Ga3NAsSb in Cm, (010) surface, 7.6 Å film / r²SCAN / VBM depth below vacuum: 5.15 eV
lead manganese iodide (PbMn2I6) in No. 12, sheet, 2-layer / HSE06+D3 / VBM depth below vacuum: 6.61 eV
Rb2TeO2F4 in No. 12, (110) face, t_film = 10.4 Å / GGA-PBEsol / VBM depth below vacuum: 5.81 eV
ZrSnS3Se in Cm, sheet, 1 layer / HSE06+D3 (remark: doubtful) / VBM depth below vacuum: 6.93 eV
gallium tantalum oxide (GaTaO4) in No. 12, (110) face, t_film = 3.6 Å / GGA-PBEsol / VBM depth below vacuum: 7.32 eV
Zr3Se4Te2 in C2/m, sheet, 1 layer / HSE06+D3(BJ) / VBM depth below vacuum: 5.37 eV
2H-MoSSe, sheet, 2-layer / DFT-LDA (remark: doubtful) / VBM depth below vacuum: 6.08 eV
Rb2GeBr2I2 in I4/mmm, (100) surface, 13.6 Å film / HSE / VBM depth below vacuum: 5.44 eV
CsAgS3 in C2/c, (110) surface, 10.3 Å film / r²SCAN+D3(BJ) (remark: doubtful: a label or description may not fit the structure that was computed) / VBM depth below vacuum: 4.86 eV
scandium indium sulfide (ScInS3) in No. 36, sheet, 2-layer / r²SCAN+rVV10 / VBM depth below vacuum: 6.75 eV
HfP2O6F2 in P-3m1, sheet, 2 layers / HSE06+D3 / VBM depth below vacuum: 9.24 eV
calcium vanadium oxide (CaV3O8) in No. 12, (110) face, t_film = 9.3 Å / r²SCAN / VBM depth below vacuum: 5.65 eV
lanthanum thallium iodide (LaTlI) in No. 164, sheet, 2-layer / HSEsol / VBM depth below vacuum: 4.24 eV
Te in No. 19, (010) face, t_film = 17.0 Å / TASK / VBM depth below vacuum: 4.60 eV; vs observed: Te (P3121): ionisation energy 4.9 eV (sum of gap and electron affinity)
Mg2SeTe in R-3m, (11-20) surface, 10.0 Å film / DFT-LDA / VBM depth below vacuum: 4.57 eV
LuYO4 in Cm, (010) surface, 7.3 Å film / HSE / VBM depth below vacuum: 5.10 eV
cesium palladium sulfide (Cs2PdS2) in No. 71, (010) face, t_film = 11.0 Å / DFT-LDA / VBM depth below vacuum: 3.70 eV
Fr2MoOCl5 in I4mm, (100) surface, 10.9 Å film / GGA-PBEsol / VBM depth below vacuum: 5.22 eV
ZrP2O7 in No. 58, (001) face, t_film = 8.2 Å / GGA-PBEsol / VBM depth below vacuum: 7.29 eV
gallium selenide (GaSe) in No. 12, sheet, 2-layer / PBEsol+D3(BJ) / VBM depth below vacuum: 5.50 eV; vs observed: GaSe (P-6m2): ionisation energy 5.4 eV (ultraviolet photoemission in ultrahigh vacuum)
InTaO4 in C2/m, (001) surface, 13.2 Å film / r²SCAN / VBM depth below vacuum: 8.61 eV
calcium manganese iodide (Ca2MnI6) in No. 148, sheet, 1 monolayer / rVV10 / VBM depth below vacuum: 6.07 eV
WMoSe2Te2 in No. 12, sheet, 1 monolayer / TASK (remark: doubtful) / VBM depth below vacuum: 5.44 eV
sodium oxide (NaO) in No. 194, (11-20) face, t_film = 3.7 Å / TASK / VBM depth below vacuum: 1.89 eV
sodium silver fluoride (NaAgF2) in No. 12, (100) face, t_film = 5.4 Å / r²SCAN / VBM depth below vacuum: 5.98 eV
PbCdI4 in C2/m, sheet, 2 layers / SCAN+rVV10 / VBM depth below vacuum: 6.40 eV
silver zirconium chloride (Ag2ZrCl6) in No. 148, (0001) face, t_film = 17.5 Å / GGA-PBEsol / VBM depth below vacuum: 6.71 eV
potassium sodium palladium selenide (KNaPdSe2) in No. 36, (110) face, t_film = 10.7 Å / HSE / VBM depth below vacuum: 3.86 eV
SrCaMgAsSb in No. 36, (100) face, t_film = 9.0 Å / DFT-LDA / VBM depth below vacuum: 3.54 eV
lead cadmium iodide (Pb2CdI6) in No. 162, sheet, 2-layer / TASK / VBM depth below vacuum: 6.71 eV
TiSn4S5Se5, neutral S on the Se site (S_Se) (site 5 of 5) in a sheet, supercell of 30 atoms / r²SCAN (remark: doubtful) / VBM depth below vacuum: 6.38 eV
Li4IrO4 in I4/m, (101) surface, 9.8 Å film / r²SCAN+D3(BJ)-ATM (remark: not the ground state) / VBM depth below vacuum: 4.43 eV